Computed values

compound & symmetry & system & method & remark & result & expt. \\
\hline
Hf₅N₄(101̄1) & No. 166 & 11.0 Å slab & DFT (PBEsol) & - & vacuum work function 3.95 eV & - \\
NbWCrN3 & Cm & Fe substituting for Cr, 1 in 4 & DFT (PBEsol) & - & DOS within ~0.4 eV of E_F 0.300 states/eV per atom; spin polarisation in the vicinity of the Fermi level -32.42 %; net μ_spin per cell 0.255 μB; maximum site-projected spin moment 2.712 μB & - \\
Ti₄Rh₄As₃P & No. 215 & - & r2SCAN meta-GGA & - & theoretical bandgap energy 1.04 eV & - \\
plumboselite (Pb₃SeO₅) & No. 36 & In-on-Se substitution (InSe), site fraction 1/4 & optB88-vdW & - & net μ_spin per cell 0.999 μB; maximum site-projected spin moment 0.236 μB & - \\
Zr₄NiSi₄ & No. 12 & neutral missing Si atom (VSi) (10-fold site), 27-atom host supercell, chemical potentials taken from the elemental phases & HSE06 hybrid DFT & doubtful: it includes the strain energy of another functional's geometry & E_f 3.46 eV & - \\
Mg₅NiZn₄(110) & No. 123 & 4.5 Å slab & WC & doubtful: the cells may differ in a second way, such as a distortion that only some of them made, so their differences needn't come from the stated change & vacuum work function 3.17 eV & - \\
Ca₂VO₄(010) & No. 55 & 13.7 Å slab & r2SCAN+D3(BJ)-ATM & - & maximum site-projected spin moment 0.852 μB & - \\
InGa₂ & No. 227 & Hg-on-In substitution (HgIn), site fraction 1/8 & r2SCAN meta-GGA & doubtful & ΔE_sub 0.07 eV & - \\
SrBiO₃(112̄0) & No. 148 & 12.2 Å slab & rVV10 & - & ionization energy 5.29 eV & - \\
Pd2CuSn & P4/mmm & As substituting for Sn, 1 in 8 & DFT (PBEsol) & - & ΔE_sub 1.02 eV & - \\
Sc₂RhZn(110) & No. 123 & 4.6 Å slab & r2SCAN meta-GGA & - & avg. NN distance r_NN 2.661 Å; extent of the slab's atomic coordinates along the surface normal 2.358 Å; shortest nearest-neighbor distance 2.622 Å & - \\
L12 PuPd₃ & - & - & r2SCAN meta-GGA & - & atomic volume 17.2 Å³/atom & volume 17.29 Å³/atom (diffraction) \\
BaMgAuZn(112̄0) & No. 160 & 9.4 Å slab & r2SCAN meta-GGA & - & vacuum work function 3.09 eV & - \\
Tl2ZrBr6 & - & (001) film, about 12 Å thick (on the ordered crystal's own axes), with Cl for the outermost Br & DFT (PBEsol) & - & ionization energy 6.56 eV & - \\
GdTe₃ (gadolinium tritelluride) & No. 63 & - & rVV10+SOC & - & total magnetic moment per atom 1.73 μ_B/atom & - \\
ZrCoGa₂ & No. 63 & - & DFT (PBEsol) & without LO-TO splitting & highest Γ-point phonon frequency 274 cm⁻¹ & - \\
Li₂Cu₂TeO₆ & No. 12 & - & RS-DDH & - & theoretical largest eigenvalue gap in the neighborhood of the Fermi level 3.533 eV; theoretical highest occupied to lowest unoccupied eigenvalue gap 3.533 eV; maximum site-projected spin moment 0.712 μB & - \\
Sc₂IrPt(110) & No. 123 & 9.1 Å slab & HISS & - & vacuum work function 4.10 eV & - \\
Cr₂WMoN₄(112̄0) & No. 187 & 4.2 Å slab & HSEsol & - & vacuum work function 4.11 eV & - \\
NbW & No. 129 & - & DFT (PBEsol) & - & atomic volume 16.5 Å³/atom & - \\
Sr2IrO3 & - & (100) film, about 7 Å thick (on the ordered crystal's own axes) & DFT (PBEsol) & - & cell length a 3.804 Å; lattice parameter b 12.84 Å; avg. NN distance r_NN 2.112 Å; thickness t measured between outermost atomic centres 5.302 Å & - \\
Ag₅Al₃ & No. 107 & Li-on-Ag substitution (LiAg) (site 2 of 4), 10% Li doping & DFT (PBEsol) & - & DOS within ~0.4 eV of E_F 0.246 states/eV per atom & - \\
BaHBr₂ & No. 10 & - & vdW-DF3-opt1 & - & theoretical largest eigenvalue gap in the neighborhood of the Fermi level 4.473 eV; theoretical highest occupied to lowest unoccupied eigenvalue gap 4.473 eV & - \\
In₂ZrTe₃(010) & No. 12 & 12.8 Å slab & HSEsol & - & theoretical smallest direct gap 0.728 eV & - \\
Sc₂CoSi₂(100) & No. 127 & 12.2 Å slab & r2SCAN meta-GGA & - & DOS within ~0.2 eV of E_F 0.665 states/eV per atom & - \\
Hg₃Zn₅S₆Se₂ & No. 156 & neutral missing Zn atom (VZn) (site 4 of 5), supercell of 48 atoms & r2SCAN meta-GGA & - & avg. 1NN radial relaxation around the defect (+ outward, − inward) -0.079 Å; largest displacement of a host atom 0.449 Å & - \\
HgZnSeTe(112̄0) & No. 156 & 10.7 Å slab & HSE06 hybrid DFT & - & theoretical bandgap energy 1.47 eV & - \\
AlB2-type ScB2 & P6/mmm & Ru substituting for Sc, 1 in 8 & r2SCAN meta-GGA & - & DOS within ~0.4 eV of E_F 0.195 states/eV per atom & - \\
LiBaSb & No. 194 & neutral missing Ba atom (VBa), supercell of 24 atoms & HSE06 hybrid DFT & doubtful: the moment doesn't fit the electron count, so bands are partly filled on this k-mesh & theoretical largest eigenvalue gap in the neighborhood of the Fermi level 1.120 eV; theoretical highest occupied to lowest unoccupied eigenvalue gap 0.000 eV; net μ_spin per cell 1 μB; maximum site-projected spin moment 0.117 μB & - \\
CrPtPd₆ & No. 123 & Au-on-Pt substitution (AuPt), site fraction 1/4 & SevenNet-0 (machine-learned potential) & - & ΔE_sub -0.17 eV & - \\
Sr4HfCoO8 & Cmmm & - & DFT (PBEsol) & - & DOS within ~0.4 eV of E_F 0.306 states/eV per atom; spin polarisation in the vicinity of the Fermi level -79.74 %; maximum site-projected spin moment 0.727 μB & - \\
Cu₈Sb & - & thin film exposing the (110) face, t ≈ 11 Å, outermost Cu atoms replaced with Mn & HSE06 hybrid DFT & - & vacuum work function 4.27 eV & - \\